{"compound": "Y3IrB7", "space_group": "Cmcm", "method": "r2SCAN", "g(E_F) [per eV per atom]": 0.21}
{"compound": "FeSbS", "space_group": "P21/c", "method": "r2SCAN", "cell volume per atom [Å^3/atom]": 16.4, "measured": "volume = 16.59 Å³/atom (diffraction)"}
{"compound": "LaPd2Sn2 intermetallic", "space_group": "I4/mmm", "method": "r2SCAN", "absorption cross section per unit volume of a small sphere in water from 400 to 700 nm [μm²/μm³]": 23, "absorption cross section per unit volume of a small sphere in water from 700 to 1350 nm [μm²/μm³]": 8.4}
{"compound": "GeIrO4", "space_group": "Cmmm", "method": "r2SCAN", "interband imaginary permittivity ε″ at 3 eV": 2.2, "interband imaginary permittivity ε″ at 5 eV": 3.1}